Computed values

- WSiC$_{2}$ [P3m1, No. 156]: PET-OMat-S (machine-learned potential) volume 11.7 Å³ per atom
- ZrSn$_{3}$O$_{8}$ [I$\bar{4}$2m, No. 121]: MACE-MPA-0 (machine-learned potential) volume 11.9 Å³ per atom
- NdMn$_{6}$Ge$_{6}$ [P6/mmm, No. 191]: GGA-PBE volume 14.7 Å³ per atom
- ReO3-type tungsten trioxide: GGA-PBE volume 14.1 Å³ per atom [experimental value: WO3 (P21/c): volume = 13.22 Å³/atom (diffraction)]
- sodium chloride (NaCl): GGA-PBE volume 23.0 Å³ per atom [experimental value: volume = 22.19 Å³/atom (diffraction)]
- HfZrGe$_{2}$O$_{8}$ [P2, No. 3]: GGA-PBE volume 12.7 Å³ per atom
- GaAlAsSb [R3m, No. 160]: LDA volume 25.1 Å³ per atom
- w-BN [P63mc]: LDA volume 5.8 Å³ per atom [experimental value: BN (F-43m): volume = 5.91 Å³/atom (diffraction)]
- CuAu-ordered InGaP$_{2}$: r²SCAN volume 22.9 Å³ per atom
- GeCr$_{2}$SiTe$_{6}$ [R3, No. 146]: PBE+D3(BJ) volume 26.5 Å³ per atom
- Mo$_{3}$Sn [P6$_{3}$/mmc, No. 194]: GGA-PBEsol volume 16.4 Å³ per atom
- δ′-niobium nitride [P6$_{3}$/mmc, No. 194]: PET-OMAD-S (machine-learned potential) volume 10.4 Å³ per atom [experimental value: volume = 10.55 Å³/atom (diffraction)]
- Ag$_{4}$Al$_{3}$GaO$_{8}$ [R$\bar{3}$m, No. 166]: WC volume 11.4 Å³ per atom
- Mn2FeCo5 [I4/mmm]: MACE-MPA-0 (machine-learned potential) volume 11.6 Å³ per atom
- silicon diselenide (SiSe$_{2}$) [Fdd2, No. 43]: LDA volume 25.9 Å³ per atom [experimental value: SiSe2 (Ibam): volume = 28.28 Å³/atom (diffraction)]
- In$_{2}$AlBSb$_{4}$ [Pmm2, No. 25]: SCAN volume 28.7 Å³ per atom
- HfTiSn2O8 [Imm2]: RPBE volume 12.6 Å³ per atom
- dihafnium sulfide (Hf$_{2}$S) [P6$_{3}$/mmc, No. 194]: SevenNet-0 (machine-learned potential) volume 19.5 Å³ per atom
- InAlSeTe [Pm, No. 6]: PET-OMat-S+D3(BJ) (machine-learned potential) volume 29.5 Å³ per atom
- CaAl2Si2-type BaCd2As2 [P-3m1]: r²SCAN volume 27.7 Å³ per atom
- Ag$_{2}$ZnSiSO$_{3}$ [Pc, No. 7]: GGA-PBEsol volume 14.2 Å³ per atom
- InGa2Al3Sb6 [P31m]: GGA-PBE volume 31.1 Å³ per atom
- HfZrV4H8 [I-4]: optB86b-vdW volume 8.2 Å³ per atom
- Hf$_{2}$TiN$_{3}$ [Immm, No. 71]: GGA-PBE volume 11.1 Å³ per atom
- LiBa$_{3}$N [P6$_{3}$/mmc, No. 194]: r²SCAN volume 40.9 Å³ per atom
- rock-salt YS [Fm-3m]: SevenNet-0 (machine-learned potential) volume 21.3 Å³ per atom [experimental value: volume = 20.65 Å³/atom (diffraction)]
- CoAg [P$\bar{6}$m2, No. 187]: GGA-PBE volume 14.6 Å³ per atom
- ZnGe$_{2}$SiTe$_{2}$ [R3m, No. 160]: PBE+D3(BJ) volume 26.1 Å³ per atom
- cadmium metastannate (CdSnO$_{3}$) [R32, No. 155]: MACE-MPA-0 (machine-learned potential) volume 13.4 Å³ per atom
- Ta2NbCr3N6 [P31m]: r²SCAN volume 11.9 Å³ per atom
- Mo$_{2}$SeS$_{3}$ [Cm, No. 8]: PBE+D3(BJ) volume 17.9 Å³ per atom
- B$_{12}$P$_{6}$As$_{3}$BiSb$_{2}$ [Pm, No. 6]: r²SCAN volume 13.7 Å³ per atom